| Compound | Space group | Case | Theory | Remark | Result | experiment |
|---|---|---|---|---|---|---|
| Li5PS | P4/mmm | - | HSE06 | - | energy of formation -1.02 eV/atom | - |
| Se2TeZn3 | Imm2, No. 44 | +3% biaxial strain parallel to (001) | PBEsol | - | calculated band gap 0.94 eV | - |
| ordered Hf1.5Ti0.5Rh | P4mm, No. 99 | -0.75% biaxial strain parallel to (001) | PET-OMAD-S (machine-learned potential) | - | volume 17.3 Å³/atom | - |
| NaAuCdSiS2Se2 | P1 | - | PET-MAD-S 1.6 (machine-learned potential) | - | bulk modulus 32 GPa | - |
| HfLiSc2 | P4/mmm, No. 123 | - | PBEsol | - | elastic Debye temperature 249.6 K | - |
| CoPt7 | Fm-3m, No. 225 | - | LDA | - | largest spin moment on one atom 1.981 μB | - |
| BaO4Pb2Sr | Cmmm, No. 65 | - | r2SCAN | - | highest zone-centre vibration of the computed cell 412.7 cm⁻¹ | - |
| Cs3RbCu2P2 | Pm | -3.6% biaxial strain in the (100) plane, other dimensions held | r2SCAN | - | lowest optical phonon at the zone centre (negative if imaginary) 44.56 cm⁻¹ | - |
| NaCl2F | P4/mmm | - | LDA | without LO-TO splitting | top optical phonon 484 cm-1 | - |
| Ni2Si2Zr | I4/mmm, No. 139 | -1.5% biaxial strain parallel to (110) | r2SCAN | - | lattice constant a 3.749 Å; lattice constant c 9.497 Å; density 6.591 g/cm³; mean distance to the nearest neighbour 2.361 Å; shortest distance from Ni to its first shell of neighbours 2.238 Å; longest distance from Ni to its first shell of neighbours 2.238 Å | unstrained Ni2Si2Zr (I4/mmm): a = 3.75, c = 9.68 Å (diffraction) |
| ZnGa2Te4 | P-42m | on the lattice of ZnAl2Te4 | LDA (VWN) | - | calculated smallest direct gap 0.552 eV | unstrained ZnGa2Te4 (defect chalcopyrite, I-4): band gap 1.35 eV (298 K, structure uncertain) |
| MgSc2Ru | P4/mmm | on the lattice of MgSc2Zr | HSE06 | - | lowest optical phonon at the zone centre (negative if imaginary) 95.45 cm⁻¹ | - |
| GeSiTiW | Pmm2, No. 25 | - | r2SCAN | - | density of states within about 0.2 eV of the Fermi level 0.365 states/eV per atom | - |
| Li2LaScTe4 | P2/m | on the lattice of Li2LaYTe4 | r2SCAN | - | mean distance to the nearest neighbour 3.065 Å; mean distance from the Sc site to its 6 nearest neighbours 3.020 Å | - |
| MgZnAl | Imma | - | HSE06 | - | calculated band gap 0.00 eV | - |
| SnPtS2Se2 | P-6m2 | - | rVV10 | - | volume 22.7 Å³/atom | - |
| Au2ClCs3 | Immm, No. 71 | - | MACE-MPA-0+D3(BJ) (machine-learned potential) | without LO-TO splitting | top optical phonon 119 cm-1 | - |
| Au2LaSiZn | I-4m2, No. 119 | - | PET-OMat-S (machine-learned potential) | - | volume 20.8 Å³/atom | - |
| 2H-tungsten telluride | P6_3/mmc, No. 194 | - | vdW-DF-cx | - | volume 25.1 Å³/atom | - |
| strontium orthogermanate | Ama2, No. 40 | - | vdW-DF3-opt2 | - | energy relative to the P21/c structure 55.17 meV/atom | - |
| As2KMg4P | P4/mmm, No. 123 | - | r2SCAN | - | volume 24.7 Å³/atom | - |
| PbTa2O6 | C2/m | - | HSEsol | - | calculated band gap 4.15 eV | - |
| ordered Hg0.25Mg0.75O | P-4m2, No. 115 | - | r²SCAN-L | doubtful | hole mass (harmonic mean over directions) 1.312 m_e | - |
| S5Se3Sn3V | Pm, No. 6 | - | rVV10 | - | energy of formation -0.49 eV/atom | - |